DFT-PBEsol predicts that ZnGa2SnN4 (I-4) (remark: doubtful) has a static dielectric constant of 12.3.

DFT (r2SCAN) predicts that ordered In0.5Ga0.5P0.5Sb0.5 (P3m1) (shear strain of +4.5% between the [0001] and [1-100] directions) has a lowest zone-center optical phonon frequency (negative if imaginary) of 47.01 1/cm.

r2SCAN+SOC predicts that TaMnFeSn (F-43m) has a mh* (harmonic average over directions) of 0.488 m_e.

vdW-DF-cx predicts that GeSn2 (P3m1) (+3% uniaxial strain parallel to [0001]) has an average DOS within approximately ±0.4 eV of the Fermi level of 0.165 states/eV per atom.

r2SCAN+SOC predicts that ZrPt2Cu (I4/mmm) has a ΔEf of -0.87 eV/atom.

hybrid DFT (HSE06) predicts that ZrTi2Ru3 (P4/mmm) has a volume per atom of 15.2 Å3/atom.

DFT (r2SCAN) predicts that V2Al3 (P4/m) has an ab-plane electron-phonon resistivity at room temperature of 41.36 uOhm cm, a ρph(300 K) along c of 29.38 uOhm cm, a total EPC strength λ of 0.439 and an electronic MFP λe (T = 300 K) of 4.243 nm.

hybrid DFT (HSE06) gives ordered K0.25Rb0.75IBr0.5Cl0.5 (P1) a calculated band gap of 3.03 eV.

DFT-PBEsol predicts that TaV2W2Mo (Amm2) (remark: without LO-TO splitting) has a highest Γ-point phonon frequency of 304 1/cm.

DFT (r2SCAN) gives Ag2CdSnSe4 (I-42m) (remark: without LO-TO splitting) a highest Γ-point phonon frequency of 227 1/cm.

WC predicts that ZrRuRhGa (F-43m) has a ΔEf of -0.78 eV/atom.

DFT-PBEsol predicts that ordered Cs0.5K0.5H (R3m) has a calculated Eg (direct) of 2.499 eV.

hybrid DFT (HSE06) gives BeGeSb2 (I-42d) a volume per atom of 25.2 Å3/atom.

MACE-MPA-0 (machine-learned potential) predicts that K2TiNbO6 (Fm-3m) (remark: without LO-TO splitting) has a highest Γ-point phonon frequency of 773 1/cm.

GAM gives Al4As3Bi (P-43m) a lowest zone-center optical phonon frequency (negative if imaginary) of 73.13 1/cm.

vdW-DF-cx gives TlCu2InCl6 (R-3) a ΔEf of -0.94 eV/atom.

mBJ predicts that aluminium monoxycarbide (Al2CO) (P-4m2) has a me* of 0.33 m_e.

As measured, MgGeO3 (C2/c) has a volume of 10.88 Å³/atom (293 K, diffraction). DFT (LDA) predicts that magnesium metagermanate (MgGeO3) (R32) has a volume per atom of 9.4 Å3/atom.

r2SCAN+SOC predicts that TiV3C2N2 (I4/mmm) (in the TiNb3C2N2 lattice) has a calculated band gap of 0.00 eV.

PET-OMAD-S (machine-learned potential) gives BeGaAlSe4 (I-4) (under biaxial strain of -0.8% in the (001) plane) (remark: without LO-TO splitting) a highest Γ-point phonon frequency of 489 1/cm.

DFT-PBEsol predicts that MgHg2Zn3Te6 (P3m1) has a lowest zone-center optical phonon frequency (negative if imaginary) of 16.56 1/cm.

DFT (r2SCAN) predicts that GeSi2 (Imma) (-1% uniaxial strain along [010]) has a volume per atom of 20.8 Å3/atom.

SG4 predicts that NaLi2TaSSe3 (Cm) has a calculated band gap of 2.73 eV.

PET-OMAD-S (machine-learned potential) gives rock-salt MgSe (Fm-3m) a volume per atom of 20.2 Å3/atom.